DFT results

## Al2AsSb (P-4m2)
PBEsol+D3(BJ) results
computed maximum bandgap in the neighbourhood of the Fermi energy: 0.682 eV
computed E_gap (HOMO-LUMO): 0.682 eV

## Nb3MoCN2 (I4mm), (100) surface, 4.4 Å film
r²SCAN results
workfunction: 3.47 eV

## Sn3SSe5 (Cm), ultrathin sheet, 2 monolayers
PBE+D3(BJ) results
computed band gap Eg: 0.67 eV
lab value: bulk Sn3SSe5 (alloy, P-3m1): optical gap 1.41 eV (300 K, piezoreflectance)

## Sb2SeSI2 (Pmc21)
r2SCAN+rVV10 results
remark: doubtful: it includes the strain energy of another functional's geometry
formation enthalpy: -0.51 eV per atom